Computed values

Formula  Space group  Functional  Mean atomic volume [Å3/atom]  experiment
La2Al2I  P63/mmc  PBE  29.7  volume = 29.14 Å³/atom (diffraction)
YSe2  P4/nmm  PBE  23.1  -
AlNi2Mn2  #139  r²SCAN  12.4  -
TaIr7  P4/mmm  r²SCAN  14.6  -
Zn2Ir4CaGe2  #139  r²SCAN  15.9  -
Tl2PbF6  P-3m1  r2SCAN+rVV10  16.7  -
ZrScCuSe4  #74  PBE  23.6  -
GaBeBS4  #16  HSEsol  16.2  -
Na2CsBP2  #139  r2SCAN+rVV10  26.7  -
GaCu2Ca  #51  r²SCAN  17.5  -
InRhY  #62  r²SCAN  21.1  -
MnThGe2  #63  r²SCAN  20.4  -
LaCa4C2  #139  r²SCAN  31.5  -
Cr2F5 (chromium(II,III) fluoride)  #12  r2SCAN+U  14.3  Cr2F5 (C2/c): volume = 12.85 Å³/atom (diffraction)
Ti2TaSn  P42/mmc  PBE  18.3  -
Si3As4Te3  #160  r2SCAN+rVV10  33.5  -